Computed values

Task: estimate the r²SCAN with independent particles and HSE06's gap result for B3AsSe6 (Pa-3, #205) (gap: HSE06, wavelength: 405, thickness: 500).
Answer: variation of the optical absorption onset with polarisation 0.00 eV, α(405 nm) 0.00 per μm, ε_∞ (IPA) 4.83 and Abbe number 10.6

Task: estimate the an optimally tuned hybrid (PBE-based, with a spin-orbit correction) result for Bi2O2S (Pnnm, #58).
Answer: computed E_g,dir − E_g,fund (OT hybrid functional) 0.40 eV

Q: What does r²SCAN+rVV10 give for NaCu6Se4 (R-3m, #166)?
A: The total magnetic moment per atom is 0.00 μB per atom.

Task: estimate the DFT-r2SCAN result for Li2MgCd (Fm-3m).
Answer: ρ_ph(300 K) along the best-conducting direction (r2SCAN) 8.09 micro-ohm cm, r2SCAN electrical resistivity anisotropy ratio (max/min) 1, ρ_ph(77 K) from Ziman's resistivity formula 1.33 micro-ohm cm, r2SCAN phonon-limited TCR at 300 K 0.37 % per K, Drude momentum relaxation time at T = 300 K calculated with r²SCAN 11.0 fs and unscreened plasma frequency ω_p from the r²SCAN functional 7.42 eV

Task: estimate the r²SCAN, harmonic result for BaInPbH (P3m1) (element: Ba).
Answer: softest optical mode frequency at the Γ point (r2SCAN, negative for an unstable mode) 76 cm⁻¹, r2SCAN wavenumber of the highest optical mode at Γ excluding the non-analytical term 1078 cm⁻¹, lowest cell-doubling phonon frequency (r2SCAN, negative if imaginary) 32 cm⁻¹, r2SCAN imaginary soft-mode frequency (most negative value, 0 if none) 0 cm⁻¹, highest r2SCAN phonon frequency 1171 cm⁻¹ and mode-averaged phonon frequency ω_avg from the r2SCAN meta-GGA 256 cm⁻¹

Task: estimate the r²SCAN+rVV10 result for K3PdC2F (P4/mmm, #123).
Answer: mass density 2.78 g/cc, E_compound − E_competing phases 57 meV atom⁻¹ and cohesive energy of the solid 4.17 eV atom⁻¹

Task: estimate the r²SCAN+rVV10, for the best-conducting or the mean polarisation result for NaAl6Ge (Cmcm) (wavelength: 633, thickness: 10).
Answer: lowest plasmon energy (best-conducting or mean polarization) 15.27 eV

Q: What does DFT-r2SCAN give for RbBiS2 (C2/c, #15)?
A: The ΔH_f is -0.88 eV atom⁻¹.

Q: What does vdW-DF-cx give for PdTe (R-3m, #166)?
A: The computed E_g is 0.00 eV.
Experiment gives PdTe (NiAs type, P63/mmc) a band gap of 0 eV (a metal, no gap).

Q: What does DFT-HSE06 give for NaMgSb (Pnma)?
A: The computed E_g is 1.75 eV.

Task: estimate the DFT-r2SCAN result for Os3GaSiP (P212121, #19).
Answer: mean atomic volume 13.9 Å³ per atom

Q: What does r²SCAN+rVV10 give for BiAl2S4 (P4/nnc)?
A: The mass density is 3.87 g/cc, the E_compound − E_competing phases is -19 meV atom⁻¹ and the cohesive energy of the solid is 4.22 eV atom⁻¹.

Task: estimate the DFT-r2SCAN result for Pt2InBi (P-6m2, #187).
Answer: mean atomic volume 21.6 Å³ per atom

Q: What does HSE06, of the electrons alone, at long wavelengths give for fluorite-type MgF2?
A: The birefringence is 0.000 and the optical refractive index is 1.420.
When MgF2 (P42/mnm) is measured, the size of the birefringence is 0.012 (single crystal, green light, optically positive) and the refractive index is 1.38 (at 500 nm).

Task: estimate the DFT-r2SCAN result for Cs2Au (Cmcm).
Answer: mass density 3.67 g/cc, E_compound − E_competing phases 32 meV atom⁻¹, cohesive energy of the solid 1.82 eV atom⁻¹ and DOS(E_F) 0.87 per eV per atom

Q: What does DFT-HSE06 give for Na2TiO3 (C2/m, #12)?
A: The computed minimum direct energy gap is 4.89 eV and the mass density is 3.51 g/cc.
Experiment gives Na2TiO3 (phase not stated) a density of 3.19 g/cm³.

Task: estimate the full matrix elements in PBEsol, on HSE06's bands result for KNbSe2 (P63/mmc, #194).
Answer: electron mobility calculated with full electron–phonon matrix elements 45 cm²/(V s)

Task: estimate the r²SCAN, of the electrons alone, at long wavelengths result for TlLuSi2O7 (C2, #5).
Answer: optical refractive index 1.892 and birefringence 0.124

Task: estimate the r²SCAN+rVV10 result for HfCuGeAs (P4/nmm, #129).
Answer: mass density 10.00 g/cc, E_compound − E_competing phases 3 meV atom⁻¹, cohesive energy of the solid 5.07 eV atom⁻¹ and DOS(E_F) 0.12 per eV per atom

Task: estimate the r²SCAN+rVV10 result for RbInSe2 (I4/mcm, #140).
Answer: mean atomic volume 29.9 Å³ per atom
Experiment gives RbInSe2 (C2/c) a volume of 32.77 Å³/atom (diffraction).

Task: estimate the DFT-r2SCAN result for Ra2PbF6 (Fmm2, #42) (remark: without LO-TO splitting).
Answer: top zone-centre optical mode 326 cm⁻¹

Task: estimate the DFT-HSE06 result for Ti2Ir2ZnSn2 (P-4m2, #115).
Answer: computed E_g 0.52 eV

Q: What does DFT-r2SCAN give for Li5NCl2 (P-3m1, #164)?
A: The mean atomic volume is 13.7 Å³ per atom.

Task: estimate the DD-r²SCANH with spin-orbit coupling result for CsPb2Nb3O10 (Pmc21, #26).
Answer: computed E_g 3.47 eV